DFT results

Calculations on Ga<sub>2</sub>Al<sub>3</sub>N<sub>5</sub> (I4/mmm) with DFT-PBEsol yield a V/N of 9 Å3/atom.

Calculations on BaZn<sub>2</sub>O<sub>3</sub> (Immm) with rigid-ion Morse (force field) (remark: doubtful: it relaxed to a cell whose proportions differ from the given one's by over 8%) yield a V/N of 13 Å3/atom.

Calculations on ScAuGe (F-43m) with DFT-PBEsol yield a V/N of 20 Å3/atom. Measurements on ScAuGe (P63mc) find a volume of 18.34 Å³/atom (diffraction).

Calculations on Si<sub>3</sub>C (Pmn2<sub>1</sub>) (under biaxial strain of -1% in the (100) plane) with AM05 yield a V/N of 14 Å3/atom.

With SevenNet-l3i5 (machine-learned potential), we obtain for Li3TaO4 (C2/m) a V/N of 10 Å3/atom. Measurements on Li3TaO4 (C2/c) find a volume of 9.43 Å³/atom (293 K, diffraction).

Calculations on Sc<sub>3</sub>GaN (Pm-3m) with DFT (r2SCAN) yield a V/N of 17 Å3/atom.

Calculations on K2Ba2BiSb (P-4m2) with PET-MAD-S 1.6 (machine-learned potential) yield a V/N of 48 Å3/atom.

With HISS, we obtain for RhGaS (Pmn2<sub>1</sub>) a V/N of 16 Å3/atom.

With LAK, we obtain for La<sub>4</sub>Y<sub>2</sub>SnSiC<sub>2</sub> (I4/mmm) a V/N of 27 Å3/atom.

With LAK, we obtain for Cu<sub>3</sub>Pt (Pm-3m) a V/N of 13 Å3/atom.

Calculations on PtAu<sub>2</sub>Cu<sub>4</sub> (I4/mmm) with hybrid DFT (HSE06) yield a V/N of 16 Å3/atom.

With PET-OMat-S+D3(BJ) (machine-learned potential), we obtain for BeInAlTeSe<sub>3</sub> (P1) a V/N of 25 Å3/atom.

Calculations on Rb<sub>2</sub>Au<sub>2</sub>Se<sub>3</sub>S (Amm2) with DFT (r2SCAN) yield a V/N of 29 Å3/atom.

Calculations on Ga<sub>3</sub>B<sub>2</sub>As<sub>5</sub> (Imm2) with DFT-PBEsol yield a V/N of 19 Å3/atom.

With SCAN+rVV10, we obtain for Nb<sub>4</sub>Mo<sub>3</sub>Pt (Pmmm) a V/N of 16 Å3/atom.

Calculations on Ba3Y (P4/mmm) with PET-MAD-S 1.6 (machine-learned potential) yield a V/N of 52 Å3/atom.